* ZnSc3Ga5TiO15 (C2/m, monoclinic): r2SCAN meta-GGA electronic permittivity 4.04, lowest optical vibration at Γ 36 cm⁻¹, highest vibration at Γ, with the longitudinal shift 858 cm⁻¹
* Sc2HfO5 (Cmcm, orthorhombic): HSE06 hybrid DFT electronic permittivity 3.62, lowest optical vibration at Γ 92 cm⁻¹, highest vibration at Γ, with the longitudinal shift 837 cm⁻¹
* La2Si2O7 (P2_1/c, monoclinic): HSE06 hybrid DFT electronic permittivity 3.31, lowest optical vibration at Γ 59 cm⁻¹, highest vibration at Γ, with the longitudinal shift 1043 cm⁻¹
* wolframite InTaO4 (P2/c, monoclinic): r2SCAN meta-GGA electronic permittivity 4.49, lowest optical vibration at Γ 108 cm⁻¹, highest vibration at Γ, with the longitudinal shift 820 cm⁻¹
* SrTa2O6 (Aea2): HSE06 hybrid DFT electronic permittivity 3.73, lowest optical vibration at Γ 83 cm⁻¹, highest vibration at Γ, with the longitudinal shift 922 cm⁻¹
* TlGa12As13 (R3, rhombohedral): r2SCAN meta-GGA electronic permittivity 12.45, lowest optical vibration at Γ 54 cm⁻¹, highest vibration at Γ, with the longitudinal shift 282 cm⁻¹
* NaBaHfSbO6 (P4_2/mmc, tetragonal): HSE06 hybrid DFT electronic permittivity 3.74, lowest optical vibration at Γ 43 cm⁻¹, highest vibration at Γ, with the longitudinal shift 850 cm⁻¹
* BaSr2O3 (Immm, orthorhombic): r2SCAN meta-GGA electronic permittivity 3.66, lowest optical vibration at Γ 76 cm⁻¹, highest vibration at Γ, with the longitudinal shift 455 cm⁻¹
* LaSc(BO3)2 (P2_1/m, monoclinic): r2SCAN meta-GGA electronic permittivity 3.77, lowest optical vibration at Γ -54 cm⁻¹, highest vibration at Γ, with the longitudinal shift 1474 cm⁻¹
* calcium ferrite-type MgAl2O4: HSE06 hybrid DFT electronic permittivity 3.06, lowest optical vibration at Γ 115 cm⁻¹, highest vibration at Γ, with the longitudinal shift 906 cm⁻¹ [expt.: MgAl2O4 (Fd-3m): electronic permittivity = 3 (from n squared)]
* Ba3ZnO4 (R-3c, rhombohedral): r2SCAN meta-GGA electronic permittivity 3.98, lowest optical vibration at Γ 60 cm⁻¹, highest vibration at Γ, with the longitudinal shift 590 cm⁻¹
* SrNb2O6 (Pbcn, orthorhombic): HSE06 hybrid DFT electronic permittivity 3.95, lowest optical vibration at Γ 57 cm⁻¹, highest vibration at Γ, with the longitudinal shift 934 cm⁻¹
* NdSm2Ta3O12 (C2/c): r2SCAN meta-GGA electronic permittivity 4.30, lowest optical vibration at Γ 81 cm⁻¹, highest vibration at Γ, with the longitudinal shift 826 cm⁻¹
* Ba7Cu8PtSi16O48 (P1): HSE06 hybrid DFT electronic permittivity 2.90
* NdTaO4 (C2/c): r²SCAN0 electronic permittivity 3.91, lowest optical vibration at Γ 110 cm⁻¹, highest vibration at Γ, with the longitudinal shift 861 cm⁻¹ [expt.: electronic permittivity = 4.57 (M-type fergusonite, I2/a, ceramic, 300 K, infrared reflectivity fit)]
* ScHfTaO6 (Pbcn, orthorhombic): HSE06 hybrid DFT electronic permittivity 4.26, lowest optical vibration at Γ 50 cm⁻¹, highest vibration at Γ, with the longitudinal shift 833 cm⁻¹